How well do first-principles methods describe O'3-NaNiO2?

Curie-Weiss temperature. Calculations give 6.3 K with r2SCAN+U. Experiment gives 36 K (from the magnetic susceptibility, on a powder).

Volume. Calculations give 9.9 Å³/atom with AM05, 9.92 Å³/atom with revTPSS, 9.75 Å³/atom with r2SCAN meta-GGA, 10.7 Å³/atom with vdW-DF2, 9.78 Å³/atom with PBE0, 9.783 Å³/atom with DFT (PBEsol), 9.75 Å³/atom with MS2, 9.9 Å³/atom with PBE+D3, 10.24 Å³/atom with DFT (PBE), 9.79 Å³/atom with HSE06 hybrid DFT, 9.99 Å³/atom with LAK, 10.03 Å³/atom with optB88-vdW, 9.279 Å³/atom with DFT-LDA and 9.91 Å³/atom with vdW-DF3-opt2. In the lab it is 9.98 Å³/atom (diffraction).

Density. Calculations give 4.86 g/cm³ with r2SCAN+U+rVV10, 4.82 g/cm³ with DFT (PBEsol), 4.8 g/cm³ with r2SCAN+U, 4.608 g/cm³ with DFT (PBE), 4.87 g/cm³ with r2SCANh, 4.89 g/cm³ with r2SCAN+rVV10, 5.01 g/cm³ with HSE06+D3, 4.82 g/cm³ with HSE06 hybrid DFT and 4.83 g/cm³ with r2SCAN meta-GGA. In the lab it is 4.72 g/cm³ (monoclinic low-temperature form).